Simulation summary

Heusler ScPd2Sn in No. 225 by r2SCAN → a-axis length 6.539 Å, crystallographic density Dx 8.943 g cm⁻³, mean distance to the closest neighbouring atom 2.832 Å; vs lab value: a = 6.509 Å (powder X-ray diffraction)
CoNiSi2 in No. 31 by r2SCAN → a-axis length 3.201 Å, unit-cell edge length b 5.110 Å, c-axis lattice parameter 5.715 Å, crystallographic density Dx 6.174 g cm⁻³, mean distance to the closest neighbouring atom 2.258 Å
tetragonal YNbO4 in I41/a, +0.8% biaxial strain in the (001) plane by r2SCAN → a-axis length 5.240 Å, c-axis lattice parameter 10.93 Å, crystallographic density Dx 5.442 g cm⁻³, mean distance to the closest neighbouring atom 1.957 Å, distance from yttrium to the closest atom in its first coordination shell 2.360 Å, first-shell Y bond distance (max.) 2.374 Å; vs lab value: unstrained YNbO4 (fergusonite, tetragonal, I41/a): density 5.7 g/cm³ (natural mineral); unstrained YNbO4 (fergusonite-(Y), scheelite type, I41/a): a = 5.16, c = 10.89 Å
Ni4SnSiO8 in No. 216 by HSE06 → a-axis length 8.307 Å, crystallographic density Dx 5.904 g cm⁻³, mean distance to the closest neighbouring atom 1.862 Å, distance from nickel to the closest atom in its first coordination shell 2.007 Å, first-shell Ni bond distance (max.) 2.147 Å
Fr2Tl2I3Br in No. 6, uniaxially strained by -1% along [001] by HSE06 → a-axis length 9.123 Å, unit-cell edge length b 5.252 Å, c-axis lattice parameter 9.047 Å, crystallographic density Dx 5.340 g cm⁻³, mean distance to the closest neighbouring atom 3.585 Å, distance from thallium to the closest atom in its first coordination shell 3.491 Å
AlBN2 in Cm, -0.5% biaxial strain in the (100) plane by r²SCAN+rVV10 → a-axis length 5.639 Å, unit-cell edge length b 2.697 Å, c-axis lattice parameter 4.789 Å, crystallographic density Dx 3.078 g cm⁻³, mean distance to the closest neighbouring atom 1.581 Å, distance from boron to the closest atom in its first coordination shell 1.494 Å
Zr2S2SeTe in P3m1, +1.5% biaxial strain in the (0001) plane by r²SCAN+D3(BJ) → a-axis length 3.821 Å, c-axis lattice parameter 12.29 Å, crystallographic density Dx 4.840 g cm⁻³, mean distance to the closest neighbouring atom 2.671 Å, distance from zirconium to the closest atom in its first coordination shell 2.597 Å, first-shell Zr bond distance (max.) 2.902 Å
Bi5SbWO12 in No. 1, (010) in-plane biaxial strain of +3% by r2SCAN → a-axis length 6.952 Å, unit-cell edge length b 6.700 Å, c-axis lattice parameter 7.087 Å, crystallographic density Dx 8.335 g cm⁻³, mean distance to the closest neighbouring atom 2.029 Å, distance from bismuth to the closest atom in its first coordination shell 2.108 Å